Computed values

r2SCAN+U predicts that Cl6LiVW (R3) has an average volume per atom of 21.5 Å^3/atom.

PBE gives CrHfO6Ta (P42nm) a maximum on-site magnetic moment of 2.38 Bohr magnetons, a magnetization of 0.00 T and an energy gain of the FM state over the most stable alternative spin configuration of -3 meV per magnetic atom.

r2SCAN+rVV10 predicts that BrCs5I4 (I4/m) has a ρ of 3.81 g cm⁻³ and an atomisation energy per atom of 2.93 eV/atom.

the Hubbard-I limit (on PBEsol, with multiplets scaled to measurement) predicts that C2KO6Yb (R-3) has an energy to transfer an electron from the filled bands into the 4f shell of 3.5 eV and a valency of the lanthanide ion within Hubbard-I of 3.

PBE predicts that DyMg3 (P63/mmc) has a heat of formation of -0.07 eV/atom.

r2SCAN gives NiS6Ta3 (P6322) a heat of formation of -1.15 eV/atom.

PBE gives Pb2Pd3S2 (Imma) a magnetic moment per atom of 0.00 μB/atom.

r2SCAN+rVV10 gives MgS3Sr2 (P-3m1) an incompressibility of 61 GPa.

r2SCAN gives BIrPt7Rh (R3m) a heat of formation of -0.08 eV/atom.

r2SCAN gives magnesium boron nitride (Mg3BN3) (Cmcm) a heat of formation of -0.94 eV/atom.

r2SCAN+U gives KO4TlV (P-3m1) (no spin) an average volume per atom of 16.2 Å^3/atom.

r2SCAN gives Na5Se4Tl (C2) a magnetic moment per atom of 0.00 μB/atom.

Experimentally, PdTe2 (P-3m1) has a formation enthalpy of -75.75 kJ/mol (298.15 K, solution calorimetry). r2SCAN gives palladium ditelluride (PdTe2) (P-3m1) a heat of formation of -0.33 eV/atom.

Experimentally, LiF (Fm-3m) has a band gap of 13.6 eV (direct). Experimentally, LiF (cubic, Fm-3m) has a density of 2.64 g/cm³ (298 K). HSE06 gives lithium fluoride (LiF) (P63/mmc) a computed direct gap Eg^dir of 11.39 eV and a ρ of 2.66 g cm⁻³.

r2SCAN gives BaSrPI (P21/m) an average volume per atom of 37.7 Å^3/atom.

r2SCAN+U predicts that MnO6Si2Sr (C2/c) has a maximum on-site magnetic moment of 4.26 Bohr magnetons, a magnetization of 0.00 T and an energy gain of the FM state over the most stable alternative spin configuration of -2 meV per magnetic atom.

r2SCAN predicts that Cr2GdGeSi (I4mm) has an average volume per atom of 17.7 Å^3/atom.

PBE gives AsNaSr (P-62m) a magnetic moment per atom of 0.00 μB/atom.

r2SCANh gives Cs2MnO4V (I-4) a band gap calculated with the r2SCANh hybrid functional of 1.67 eV and an Eg,dir − Eg (r2SCANh) of 0.25 eV.

In experiments on EuTe (phase not stated), the density is 6.48 g/cm³ (298 K, cubic crystals). r2SCAN+rVV10 gives europium telluride (EuTe) (P63/mmc) a ρ of 5.40 g cm⁻³, an energy relative to competing phases of 222 meV atom⁻¹, an atomisation energy per atom of 4.20 eV/atom and a DOS at EF of 0.04 per eV per atom.

r2SCAN gives AgAsP2S6 (P21) a ρ of 3.15 g cm⁻³, an energy relative to competing phases of 15 meV atom⁻¹ and an atomisation energy per atom of 3.26 eV/atom.

HSE06 gives alpha-tetraphosphorus pentasulfide a computed direct gap Eg^dir of 3.29 eV.

r2SCAN+rVV10 gives EuNaS2 (R-3m) an incompressibility of 44 GPa.

the Bethe-Salpeter equation (on r2SCAN's bands) predicts that O14P2Pb3WZn3 (P321) has a BSE binding energy of the lowest singlet exciton of 1.115 eV, a splitting between the lowest singlet and the lowest bright exciton of 83 meV, an energy of the first non-dark singlet exciton relative to the lowest singlet of 0.000 meV, a total oscillator strength of the lowest bright exciton of 0.13 per nm³, a first bright exciton's oscillator strength in its most strongly absorbed polarisation of 0.2 per nm³ and an energy of the lowest singlet exciton relative to the lowest triplet of 373.9 meV.